## Sr3CaH4Br4 [P4mm, #99]
HSE06+D3 results
net spin moment: 0.00 μB/atom

## Sr7W4O19 [C2/c, #15]
DFT (r2SCAN) results
remark: without LO-TO splitting
highest Γ-point phonon frequency: 880 1/cm

## NaIr(SO4)2 [P-3, #147]
DFT (r2SCAN) results
calculated smallest direct gap: 2.96 eV

## RaSrAs2 [P-62m, #189], temperature: 300
Boltzmann equation in r²SCAN+rVV10 results
average κ_lat (r2SCAN+vdW, 300 K): 1.79 W/(m K)

## LiNbPtZn [F-43m, #216]
r²SCAN, of the electrons alone, at long wavelengths results
optical index n: 4.960
optical anisotropy Δn: 0.000

## YTh [R-3m, #166]
DFT (r2SCAN) results
average volume per atom: 32.2 Å^3/atom

## CoBeSi [P4/nmm, #129]
DFT (r2SCAN) results
ρ_calc: 4.85 g cm⁻³
cohesive energy E_c: 4.60 eV per atom
density of states at the Fermi energy: 0.309 per eV per atom

## magnesium thioaluminate (MgAl2S4) [I-42m, #121]
DFT-PBEsol results
average volume per atom: 21.5 Å^3/atom
measured: MgAl2S4 (Pnma): volume = 19.10 Å³/atom (diffraction)

## PdSb5 [P-3m1, #164]
DFT (LDA) results
average volume per atom: 24.9 Å^3/atom

## Sr3Ga2As4 [C2/c, #15]
DFT (r2SCAN) results
heat of formation: -1.06 eV per atom

## Li2ZnZrO4 [I-4m2, #119]
TASK results
calculated TASK band gap indirectness (E_dir − E_g): 1.27 eV

## LaBeSi [P-6m2, #187]
DFT (r2SCAN) results
ρ_calc: 4.77 g cm⁻³
density of states at the Fermi energy: 0.35 per eV per atom

## Zr5Tl3Sn [P63/mcm]
DFT-PBEsol results
average linear CTE at 300 K from full quasi-harmonic PBEsol calculations: 12.3 ppm/K
magnitude ratio of negative to positive mode contributions to the CTE at 300 K (PBEsol): 0.0 %

## Zn2VN3 [Cmc21]
r²SCAN, averaged at 300 K results
direction-averaged hole mass: 1.22 mₑ

## Pd5CdP [P4/mmm]
DFT-PBEsol results
room-temperature resistivity: 10.7 uOhm cm

## NaCd2AlO4 [I-42m, #121]
DFT (r2SCAN) results
ρ_calc: 5.00 g cm⁻³
cohesive energy E_c: 4.24 eV per atom

## Cu2PtBr6 [P-31m, #162]
hybrid DFT (HSE06) results
calculated E_g: 0.73 eV

## Na5PrW4O16 [P2/m]
DFT (r2SCAN) results
ρ_calc: 5.55 g cm⁻³
ΔE vs. competing phases: 56 meV per atom

## PdSeS [P212121, #19]
hybrid DFT (HSE06) results
calculated E_g: 0.81 eV
measured: PdSeS (alloy, Pbca): band gap = 0.65 eV

## CuScSeS [P3m1, #156]
hybrid DFT (HSE06) results
calculated smallest direct gap: 2.49 eV

## LiTaS2 [P21/m, #11]
DFT (r2SCAN) results
heat of formation: -1.36 eV per atom

## KYTe2 [R-3m]
r²SCAN+rVV10 results
lowest zone-centre optical mode frequency: 94 1/cm
wavenumber of the highest vibrational mode at the Brillouin zone center with TO–LO splitting: 197 1/cm

## YbCu2 [Imma, #74]
PBEsol with the coupling to phonons results
Sommerfeld constant γ: 4.22 mJ/(mol K²)

## Rb3InN2 [R-3m]
DFT-PBE results
ρ_calc: 3.69 g cm⁻³
ΔE vs. competing phases: 436 meV per atom
cohesive energy E_c: 2.20 eV per atom

## gamma-triphosphorus pentanitride [Imm2, #44]
DFT (r2SCAN) results
CBM effective mass: 1.02 mₑ

## orthorhombic zinc tin nitride [Pna21, #33]
r²SCAN+rVV10 results
calculated E_g: 0.51 eV

## behierite (tantalum borate)
an independent-particle absorption spectrum (r²SCAN, shifted to HSE06's gap) results
remark: by direct transitions alone, 0.18 eV above the indirect gap
photon energy at which the absorption coefficient reaches 1 μm⁻¹: 5.43 eV

## Pb2YSbO6 [R3, #146]
DFT (r2SCAN) results
net spin moment: 0.00 μB/atom

## orthorhombic CsAgCl2
r²SCAN, of the electrons alone results
optical index n: 1.761
optical anisotropy Δn: 0.021

## Re2BeAlSi2 [P4mm]
DFT (r2SCAN) results
density of states at the Fermi energy: 0.57 per eV per atom

## ZnBe4SeS4 [Imm2]
hybrid DFT (HSE06) results
calculated E_g: 2.94 eV

## tantalum oxyphosphate (TaO(PO4)) [P21, #4]
DFT (r2SCAN) results
net spin moment: 0.00 μB/atom